First-principles data

Crystal & Space group & System & Functional & Remark & Result & experiment \\
\hline
Ga$_8$TaTe$_7$ & Pm & middle pair & DFT (LDA) & - & D(E) averaged from about 0.4 eV below to about 0.4 eV above E$_F$ 0.322 states/eV per atom & - \\
ScAgGa & P-62m & - & r2SCAN+D3(BJ) & - & formation enthalpy -0.45 eV atom⁻¹ & - \\
IrRh5Pt2Al8 & Fmmm & - & r2SCAN+SOC & - & D(E) averaged from about 0.4 eV below to about 0.4 eV above E$_F$ 0.285 states/eV per atom & - \\
Na$_2$LiRhH$_6$ (110) & Fm$\bar{3}$m & 10.2 Å film & MACE-MPA-0 (machine-learned potential) & - & γ$_{surf}$ 0.52 J/m^2 & - \\
InAl$_2$P$_2$As & - & thin (100)-oriented layer, about 8 Å thick (on the ordered crystal's own axes), with Sb for the outermost As & DFT-PBEsol & - & average nearest-neighbor distance ⟨d$_{NN}$⟩ 2.411 Å; separation of the outermost nuclei along the surface normal 7.198 Å; substituent–host NN distance in the slab 2.585 Å & - \\
CrAl$_2$ & - & thin (001)-oriented layer, about 12 Å thick, with In for the outermost Al & DFT-HSE06 & - & D(E) averaged from about 0.2 eV below to about 0.2 eV above E$_F$ 0.361 states/eV per atom; spin polarisation of the electronic states near the Fermi level -11.36 %; largest local spin magnetic moment μ$_{spin}$ 3.631 μB & - \\
RaHN & I4mm & - & OFR2 & - & calculated largest energy gap near the Fermi level 0.929 eV; calculated E$_{gap}$ (HOMO-LUMO) 0.929 eV & - \\
NbS$_2$H & - & ultrathin sheet & DFT-r2SCAN & - & conduction band minimum below the vacuum level 4.38 eV & - \\
Ta4Ga2C & Pbam & - & MACE-MPA-0 (machine-learned potential) & - & formation enthalpy -0.35 eV atom⁻¹ & - \\
YbSb2O4Br & P4/mmm & - & rSCAN & 4f levels left out & calculated E$_g$ 0.00 eV & - \\
CuAu$_5$Sn$_4$ & I4 & - & DFT-r2SCAN & - & D(E) averaged from about 0.2 eV below to about 0.2 eV above E$_F$ 0.404 states/eV per atom & - \\
GeSi$_6$C$_6$Sn & Cm & - & DFT-PBEsol & - & D(E) averaged from about 0.4 eV below to about 0.4 eV above E$_F$ 0.082 states/eV per atom & - \\
ZrPt4Pd & Cmcm & - & DFT-PBEsol & - & bulk elastic modulus 245 GPa & - \\
NbMo$_2$ (001) & I4/mmm & 19.1 Å film & DFT (LDA) & - & electron work function 4.21 eV & - \\
HRhS$_2$ & Pmn2$_1$ & ultrathin sheet, 1 layer & DFT (LDA) & - & cleavage energy E$_{cl}$ 0.37 J/m^2 & - \\
YIrGe & Pnma & neutral $\mathrm{V_{Ge}}$ defect, 24-atom cell, from the pure elements & r2SCAN+SOC & doubtful: it includes the strain energy of another functional's geometry & E$_{form}$ 2.94 eV & - \\
Nb$_4$CuSi & P4/mcc & $\mathrm{Pd_{Cu}}$ defect, 1 in 8 & r2SCAN+rVV10 & - & ΔE$_{sub}$ -0.27 eV & - \\
TiSn2TaS8 & P2/m & sheet, 1 layer & DFT (LDA) & - & electron work function 5.99 eV & - \\
KCO$_2$H & Cmcm & - & DFT-HSE06 & - & formation enthalpy -1.34 eV atom⁻¹ & formation enthalpy = -679.7 kJ/mol (298.15 K, critically evaluated thermochemical data) \\
SrCeI$_4$ (100) & C2/c & 4.2 Å film & DFT-PBEsol & - & electron work function 3.71 eV & - \\
Cs$_2$LiSb & Cmcm & $\mathrm{Ge_{Sb}}$ defect, 1 in 8 & r2SCAN+rVV10 & - & net μ$_{spin}$ per cell 1 μB; largest local spin magnetic moment μ$_{spin}$ 0.288 μB & - \\
CdHgSSe & Cm & $\mathrm{As_{S}}$ defect (site 1 of 4), 1 in 8 & DFT-r2SCAN & - & ΔE$_{sub}$ 1.75 eV & - \\
hcp Co & - & $\mathrm{Re_{Co}}$ defect, 1 in 36 & DFT-PBEsol & - & D(E) averaged from about 0.4 eV below to about 0.4 eV above E$_F$ 1.034 states/eV per atom; spin polarisation of the electronic states near the Fermi level -35.00 %; net μ$_{spin}$ per cell 50.89 μB; largest local spin magnetic moment μ$_{spin}$ 1.654 μB & - \\
Na$_2$AgP & Cmcm & $\mathrm{Cd_{Na}}$ defect, 1 in 16 & MACE-MPA-0 (machine-learned potential) & - & ΔE$_{sub}$ 0.90 eV & - \\